Computed values

1. calcium osmium platinum silicide (CaOsPtSi₂) (space group No. 119): HSE06 hybrid DFT softest optical mode frequency at q = 0 (negative if unstable) 126.5 1/cm
2. potassium sodium gold carbide (KNa₂Au₃C₆) (space group No. 12): WC CBM effective mass 0.32 m_0
3. strontium magnesium titanium oxide (SrMg₂Ti₂O₇) (space group No. 44): r2SCAN meta-GGA calculated band gap 2.6 eV
4. niobium tungsten carbide (Nb₂W₂C₃) (space group No. 44): GGA-PBEsol average volume per atom 12 Å3/atom
5. B1 AlN, (001) in-plane biaxial strain of -1.2%: WC average volume per atom 8 Å3/atom [experimental value: unstrained AlN (P63mc): volume = 10.43 Å³/atom (diffraction)]
6. Al5Bi2As2Sb (space group R3m): PET-OMAD-S (machine-learned potential) E_f -0.1 eV per atom
7. intermetallic MgTiPtIr (space group No. 216): GGA-PBEsol (remark: doubtful: the cell is unstable against strain in DFT) elastic tensor component C11 115.2 GPa, elastic tensor component C12 229.6 GPa, elastic tensor component C44 96.19 GPa
8. AlB₄N₅ (space group No. 119): DFT-LDA CBM effective mass 0.50 m_0
9. barium magnesium selenide (Ba₄MgSe₅) (space group No. 166): GGA-PBEsol Θ_D (elastic) 209.3 K
10. chalcopyrite-type ZnSiP₂, (100) in-plane biaxial strain of +2%: HSE06 hybrid DFT calculated band gap 2.0 eV [experimental value: ZnSiP2 (chalcopyrite, I-42d): band gap = 2.1 eV (earlier experiments on single crystals)]
11. lanthanum palladium silicide (LaPdSi) (space group No. 187), uniaxial strain ∥ [11̄00]: -2.4%: r2SCAN meta-GGA lattice parameter a 4.177 Å, length of lattice vector c 4.375 Å, mass density 6.744 g/cm³, average nearest-neighbor distance 2.681 Å, d_min(La–first shell) 3.216 Å, longest La bond length in the first coordination shell 3.301 Å
12. scandium aluminum antimonide (ScAl₄Sb₅) (space group No. 82): HSE06 hybrid DFT average volume per atom 31 Å3/atom
13. tantalum niobium hafnium carbide (TaNb₂HfC₄) (space group No. 156): GGA-PBEsol softest optical mode frequency at q = 0 (negative if unstable) 82.12 1/cm
14. Sn₃TeSe₅ (space group No. 146): rVV10 mass density 5.795 g/cm³, average nearest-neighbor distance 2.806 Å, lattice parameter a 6.931 Å, length of lattice vector c 18.15 Å, average distance between Se and its 3 nearest neighbours 2.802 Å, average distance between Te and its 3 nearest neighbours 2.992 Å
15. beta-WB (space group Cmcm), -1.2% uniaxial strain along [010]: HISS electronic density of states near the Fermi level (within about 0.2 eV) 0.292 states/eV per atom, ⟨v_F⟩ 8.211 10⁵ m/s, strain energy per atom 2.339 meV/atom, uniaxial tensile stress (negative in compression) -6.175 GPa
16. intermetallic Ca₄Ni₃PtGa₂ (space group No. 8): HSE06 hybrid DFT average volume per atom 20 Å3/atom
17. magnesium scandium aluminum oxide (MgScAlO₄) (space group No. 74): GGA-PBEsol calculated band gap 4.2 eV
18. YRhAuCu (space group Pmmm): r2SCAN meta-GGA average volume per atom 17 Å3/atom
19. Cs3Rb3Au4I2 (space group C2/m): MS1 E_f -0.7 eV per atom
20. Ga₂In₅P₅As₂ (space group No. 160), (0001) in-plane biaxial strain of +1.5%: r2SCAN meta-GGA (remark: without LO-TO splitting) ω_max(Γ) 361 1/cm
21. ordered Ga₀.₇₅Al₀.₂₅As₀.₅Sb₀.₅ (space group No. 25): HSE06 hybrid DFT calculated band gap 0.8 eV
22. ordered Mg₀.₅Cd₀.₂₅Zn₀.₂₅Se (space group No. 38): DFT-LDA average volume per atom 25 Å3/atom
23. potassium lanthanum yttrium telluride (K₂LaYTe₄) (space group No. 10): GGA-PBEsol average volume per atom 36 Å3/atom
24. magnesium zinc oxide (MgZn₂O₃) (space group No. 164): r2SCAN meta-GGA lattice parameter a 3.008 Å, length of lattice vector c 7.350 Å, mass density 5.853 g/cm³, average nearest-neighbor distance 2.117 Å